Computed values

Task: estimate the r2SCAN result for TlMg4In7S16 (space group P2/m, #10).
Answer: calculated bandgap 1.1 eV

Task: estimate the r2SCAN result for RbFeO3 (space group Pnma, #62).
Answer: maximum magnetic moment on an individual atom 1.82 μB, net magnetization 0.00 T and ferromagnetic stabilization energy relative to the lowest competing magnetic order -89 meV per magnetic atom

Task: estimate the PBEsol result for CaNi12Ge3As4 (space group P-6, #174).
Answer: shear modulus G 41 GPa and modulus of elasticity 112 GPa

Q: What does PBEsol give for Ti8Ga2Sb3N4 (space group R3, #146)?
A: The magnetic moment is 0.0 Bohr magnetons per atom.

Q: What does r2SCAN+rVV10 give for RbCdBO3 (space group P213)?
A: The bulk modulus K is 53 GPa.

Q: What does PBEsol give for the (100) surface of Ti3Ir2AlO (space group Fd-3m)?
A: The surface energy σ is 2.5 J/m².

Q: What does DD-RSH-CAM with spin-orbit coupling give for BaAg2GeS4 (space group I-42m, #121)?
A: The calculated bandgap is 2.2 eV.
In the lab, it shows a band gap of 2.02 eV (tetragonal).

Q: What does r2SCAN give for BaPbAlSbO6 (space group F-43m, #216)?
A: The magnetic moment is 0.0 Bohr magnetons per atom.

Q: What does r2SCAN give for monoclinic Nb6C5 (space group C2/m)?
A: The V/N is 12 Å^3/atom.
Measurements on Nb6C5 (C2/m) find a volume of 12.00 Å³/atom (diffraction).

Q: What does r2SCAN give for ErZn2 (space group Imma)?
A: The ρ is 8.66 g/cc, the formation energy with respect to competing phases is -48 meV atom⁻¹ and the electronic DOS g(E_F) is 0.48 per eV per atom.

Q: What does r2SCAN give for Hf2PdN(111) surface (space group P4/nmm, #129)?
A: The electron work function is 3.6 eV.

Q: What does r2SCAN give for caesium graphite (space group P6/mmm, #191)?
A: The bulk modulus K is 102 GPa.

Q: What does PBEsol give for the (20-23) surface of W2Co3Ge (space group P63/mmc) (no spin)?
A: The surface energy σ is 3.0 J/m².

Q: What does r2SCAN+rVV10 give for Ag2PtS3 (space group C2/m, #12)?
A: The shear modulus G is 16 GPa and the modulus of elasticity is 44 GPa.

Task: estimate the r2SCAN result for Zr3SnO (space group Cmcm, #63).
Answer: ρ 7.45 g/cc, formation energy with respect to competing phases 98 meV atom⁻¹, atomisation energy per atom 6.05 eV/atom and electronic DOS g(E_F) 0.56 per eV per atom

Q: What does LDA give for TaNi (space group P4/nmm, #129) (compare: mixture)?
A: The V_0 (LDA) is 13.71 Å^3/atom and the LDA-calculated formation enthalpy ΔH_f at 0 K is -0.262 eV/atom.